Calculated properties

## Hf2NPb (P63/mmc, hexagonal)
SevenNet-0 (machine-learned potential) results
remark: without LO-TO splitting
ω_max(Γ): 421 1/cm

## As2BeIn2P2Sn (C2, monoclinic)
HISS+SOC results
remark: without LO-TO splitting
ω_max(Γ): 535 1/cm

## YAgSe2 (Pmm2)
SevenNet-l3i5 (machine-learned potential) results
remark: without LO-TO splitting
ω_max(Γ): 181 1/cm

## AuBrRb2 (R3m, rhombohedral)
PET-OMat-S (machine-learned potential) results
remark: without LO-TO splitting
ω_max(Γ): 93 1/cm

## wakefieldite (O4VY), -3% biaxial strain parallel to (001)
DFT-PBEsol results
remark: without LO-TO splitting
ω_max(Γ): 941 1/cm
lab value: unstrained O4VY (I41/amd): highest zone-centre phonon = 891 cm⁻¹ (powder, FT-Raman)

## CuGaRhTi (F-43m, cubic), -1.2% biaxial strain parallel to (111)
DFT-r2SCAN results
remark: without LO-TO splitting
ω_max(Γ): 252 1/cm

## Al2AsB2P3 (P3m1, trigonal), shear strain of +4.5% between the [0001] and [11-20] directions
DFT-PBEsol results
remark: without LO-TO splitting
ω_max(Γ): 710 1/cm

## GaSbSn (P-3m1, trigonal), -1.5% strain applied along the [1-100] axis
MACE-MPA-0 (machine-learned potential) results
remark: without LO-TO splitting
ω_max(Γ): 205 1/cm

## cubic CdTe, pressure: 1 GPa
DFT-PBEsol results
remark: without LO-TO splitting
ω_max(Γ): 147 1/cm
lab value: CdTe (F-43m) at ambient pressure: highest zone-centre phonon = 141 cm⁻¹ (Raman scattering)

## Cu2SiSrTe4 (I222, orthorhombic)
PET-OMat-S (machine-learned potential) results
remark: without LO-TO splitting
ω_max(Γ): 339 1/cm

## 4H-Ag (P63/mmc), -2% biaxial strain in the (0001) plane
DFT-PBEsol results
remark: without LO-TO splitting
ω_max(Γ): 178 1/cm

## ordered Sr0.5Ca0.5Ag (Fm-3m, cubic)
DFT-HSE06 results
remark: without LO-TO splitting
ω_max(Γ): 156 1/cm

## FeCu2Ga4 (I4/mmm), -2% biaxial strain in the (100) plane
DFT-PBEsol results
remark: without LO-TO splitting
ω_max(Γ): 320 1/cm

## Fe2MnSi3 (Cmmm, orthorhombic)
DFT-PBEsol results
remark: without LO-TO splitting
ω_max(Γ): 464 1/cm

## ordered In0.2Ga0.8P0.4Sb0.6 (R3m, rhombohedral)
PET-MAD-S 1.6 (machine-learned potential) results
remark: without LO-TO splitting
ω_max(Γ): 356 1/cm

## PtSeTe (P-3m1)
r²SCAN+rVV10 results
remark: without LO-TO splitting
ω_max(Γ): 208 1/cm

## CdPbSe4Sn2 (Pmmm, orthorhombic), shear strain of +1.12% between the [100] and [010] directions
DFT-r2SCAN results
remark: without LO-TO splitting
ω_max(Γ): 149 1/cm

## CdFr2H4 (I4/mmm, tetragonal)
DFT-HSE06 results
remark: without LO-TO splitting
ω_max(Γ): 1076 1/cm

## PtY2Zn (P4/mmm, tetragonal)
DFT-r2SCAN results
remark: without LO-TO splitting
ω_max(Γ): 186 1/cm

## TaNiIr2 (I-4m2)
MACE-MPA-0 (machine-learned potential) results
remark: without LO-TO splitting
ω_max(Γ): 183 1/cm

## BaBiO6Pt (P312, trigonal), +1% strain along [11-20], no Poisson relaxation
MACE-MPA-0 (machine-learned potential) results
remark: without LO-TO splitting
ω_max(Γ): 560 1/cm

## Al3As2Sb (Imm2, orthorhombic)
N12 results
remark: without LO-TO splitting
ω_max(Γ): 357 1/cm

## MgPt2ScSr (I-4m2, tetragonal), fixed SrMgTiPt2 cell
DFT-HSE06 results
remark: without LO-TO splitting
ω_max(Γ): 322 1/cm

## CdS2SeZn2 (Imm2, orthorhombic)
DFT-r2SCAN results
remark: without LO-TO splitting
ω_max(Γ): 313 1/cm

## AgMnO2 (C2/m, monoclinic), ε_biax = +2% in the (100) plane, all other strains zero
DFT-PBEsol results
remark: not the ground state; without LO-TO splitting
ω_max(Γ): 553 1/cm

## Al4Co2Rh (R-3m, rhombohedral)
DFT-PBEsol results
remark: without LO-TO splitting
ω_max(Γ): 379 1/cm

## Te2Ti6Zn (P-62m, hexagonal)
DFT-PBEsol results
remark: without LO-TO splitting
ω_max(Γ): 311 1/cm

## BaO8P2Ti (P-3m1, trigonal)
r²SCAN+D3(BJ) results
remark: without LO-TO splitting
ω_max(Γ): 1206 1/cm

## BCaPd3 (P4mm, tetragonal)
DFT-HSE06 results
remark: without LO-TO splitting
ω_max(Γ): 481 1/cm

## chalcopyrite CuInS2 (I-42d, tetragonal)
DFT-r2SCAN results
remark: without LO-TO splitting
ω_max(Γ): 320 1/cm
lab value: highest zone-centre phonon = 328 cm⁻¹ (infrared spectroscopy)

## Bi2RbS4Tl (C2, monoclinic), fixed CsRbBi2S4 cell
DFT-HSE06 results
remark: without LO-TO splitting
ω_max(Γ): 313 1/cm

## Ag2O6PV (C2/m, monoclinic)
DFT-r2SCAN results
remark: without LO-TO splitting
ω_max(Γ): 1064 1/cm